compound & space group & functional & result & observed \\
\hline
YbMg$_2$Bi$_2$ & P-3m1 & r2SCAN+rVV10 & bulk over shear modulus 1.53; longitudinal sound speed 3.29 km/s; transverse sound speed 1.94 km/s; mean sound speed 2.15 km/s; Debye temperature 208 K; minimum lattice thermal conductivity 0.42 W/(m K) & mean speed of sound = 1.995 km/s (polycrystal, 95% dense, 295 K, sing-around ultrasonic) \\
Ag$_3$RhF$_6$ & C2/m & DFT (r2SCAN) & bulk modulus 64 GPa & - \\
Ta2CuSi & Amm2 & DFT (r2SCAN) & mean Bader charge (Ta) 1.01 e; mean Bader charge (Cu) -1.09 e; mean Bader charge (Si) -0.93 e & - \\
BaRh$_2$P$_4$ & I4/mmm & DFT (r2SCAN) & colour CIELAB (L*) 71; colour CIELAB (a*) 0.00; colour CIELAB (b*) 9; colour CIELAB (C*) 9 & - \\
Y2Ge5 & Pmmn & DFT (r2SCAN) & mean Bader charge (Y) 1.63 e; mean Bader charge (Ge) -0.65 e & - \\
RhPd$_5$ & P4/mmm & DFT (r2SCAN) & log moment slope with log volume 1.08; hydrostatic bulk modulus 189 GPa & - \\
rhombohedral scandium fluoride & R-3c & DFT (r2SCAN) & formation energy -4.26 eV/atom & ScF3 (Pm-3m): formation enthalpy = -389.4 kcal/mol, or -4.222 eV/atom (298 K) \\
Rb$_3$V$_3$O$_8$ & P-3m1 & r2SCAN+U & bulk over shear modulus 2.12; longitudinal sound speed 4.96 km/s; transverse sound speed 2.67 km/s; mean sound speed 2.98 km/s; Debye temperature 354 K; minimum lattice thermal conductivity 0.91 W/(m K) & - \\